- ordered SnS₀.₂Se₀.₄Te₀.₄ in Imm2: DFT (PBEsol) a-axis lattice constant 4.269 Å, lattice constant b 6.084 Å, unit-cell edge length c 21.35 Å, density ρ 6.221 g/cm^3, average distance from each atom to its closest neighbor 2.962 Å
- ordered Cd₀.₆Hg₀.₄Te in R3m, at 0.5 GPa: DFT (PBE) a-axis lattice constant 4.674 Å, unit-cell edge length c 57.09 Å, density ρ 6.347 g/cm^3, average distance from each atom to its closest neighbor 2.857 Å, shortest Cd nearest-neighbour distance 2.854 Å, longest Cd bond length in the first coordination shell 2.859 Å
- ordered Ba₀.₅Sr₀.₅NbO₃ in P4/mmm: DFT (PBE) a-axis lattice constant 5.789 Å, unit-cell edge length c 4.084 Å, density ρ 6.147 g/cm^3, average distance from each atom to its closest neighbor 2.212 Å
- Fe₂Si₂O₇ in C2/c: PBE+U a-axis lattice constant 7.063 Å, lattice constant b 8.168 Å, unit-cell edge length c 9.600 Å, interaxial angle β in the conventional cell 109.7 deg
- Ca₂HfMnBi₄ in P4̄m2, -0.75% biaxial strain in the (001) plane: DFT (PBEsol) a-axis lattice constant 4.375 Å, unit-cell edge length c 11.15 Å, density ρ 8.942 g/cm^3, average distance from each atom to its closest neighbor 3.041 Å, shortest Mn nearest-neighbour distance 2.894 Å, longest Mn bond length in the first coordination shell 3.093 Å
- Ti₆BiSb in P6̄m2: DFT (PBE) a-axis lattice constant 5.930 Å, unit-cell edge length c 4.794 Å, density ρ 7.029 g/cm^3, average distance from each atom to its closest neighbor 2.883 Å
- Ge2Sc2Te5 in P-3m1, +1% uniaxial strain along [1-100]: rVV10 a-axis lattice constant 4.264 Å, unit-cell edge length c 17.20 Å, density ρ 5.387 g/cm^3, average distance from each atom to its closest neighbor 2.958 Å, shortest Ge nearest-neighbour distance 3.016 Å, longest Ge bond length in the first coordination shell 3.054 Å
- NiSi (nickel monosilicide) in Pmmn, +1.2% biaxial strain in the (010) plane: DFT (PBEsol) a-axis lattice constant 2.980 Å, lattice constant b 3.229 Å, unit-cell edge length c 4.734 Å, density ρ 6.325 g/cm^3, average distance from each atom to its closest neighbor 2.365 Å, shortest Ni nearest-neighbour distance 2.365 Å [expt.: NiSi (Pmmn): a = 3.021 Å (synchrotron powder XRD, on the paper's own axes); unstrained NiSi (Pnma): density 5.93 g/cm³]
- Cd₂ZnTe₃ in P3m1: DFT (PBEsol) a-axis lattice constant 4.485 Å, unit-cell edge length c 11.05 Å, density ρ 5.806 g/cm^3, average distance from each atom to its closest neighbor 2.719 Å
- Ti₄AlSiC₂ in Pm, at 5 GPa: DFT (PBEsol) a-axis lattice constant 4.680 Å, lattice constant b 2.978 Å, unit-cell edge length c 7.346 Å, density ρ 4.422 g/cm^3, average distance from each atom to its closest neighbor 2.147 Å, shortest C nearest-neighbour distance 2.029 Å
- Sc5In2N7 in R-3m: DFT (PBE) a-axis lattice constant 3.246 Å, unit-cell edge length c 55.06 Å, density ρ 5.478 g/cm^3, average distance from each atom to its closest neighbor 2.271 Å, shortest N nearest-neighbour distance 2.251 Å, longest N bond length in the first coordination shell 2.334 Å
- ordered Sn₀.₅Ge₀.₂₅Si₀.₂₅ in R3m: DFT (PBEsol) a-axis lattice constant 4.249 Å, unit-cell edge length c 21.34 Å, density ρ 5.049 g/cm^3, average distance from each atom to its closest neighbor 2.579 Å
- TiTaO₄ in Cmmm, at 7.5 GPa: DFT (PBEsol) a-axis lattice constant 6.562 Å, lattice constant b 6.682 Å, unit-cell edge length c 2.952 Å, density ρ 7.514 g/cm^3, average distance from each atom to its closest neighbor 1.972 Å, shortest O nearest-neighbour distance 1.968 Å
- hexagonal tantalum diboride, +1.5% biaxial strain in the (0001) plane: DFT (PBE) a-axis lattice constant 3.144 Å, unit-cell edge length c 3.282 Å, density ρ 11.97 g/cm^3, average distance from each atom to its closest neighbor 2.026 Å, shortest Ta nearest-neighbour distance 2.447 Å, longest Ta bond length in the first coordination shell 2.447 Å [expt.: unstrained TaB2 (AlB2 type, P6/mmm): a = 3.08, c = 3.27 Å; unstrained TaB2 (P6/mmm): density 12.58 g/cm³]
- ZrNbN2 in P-6m2, +1% biaxial strain in the (0001) plane: DFT (PBEsol) a-axis lattice constant 3.072 Å, unit-cell edge length c 5.485 Å, density ρ 7.856 g/cm^3, average distance from each atom to its closest neighbor 2.225 Å, shortest Zr nearest-neighbour distance 2.278 Å, longest Zr bond length in the first coordination shell 2.278 Å
- ordered Ti₀.₅Zr₀.₅S₂ in P3̄m1, -1.2% biaxial strain in the (0001) plane: r2SCAN+D3(BJ) a-axis lattice constant 3.506 Å, unit-cell edge length c 23.10 Å, density ρ 3.611 g/cm^3, average distance from each atom to its closest neighbor 2.484 Å, shortest Zr nearest-neighbour distance 2.528 Å, longest Zr bond length in the first coordination shell 2.528 Å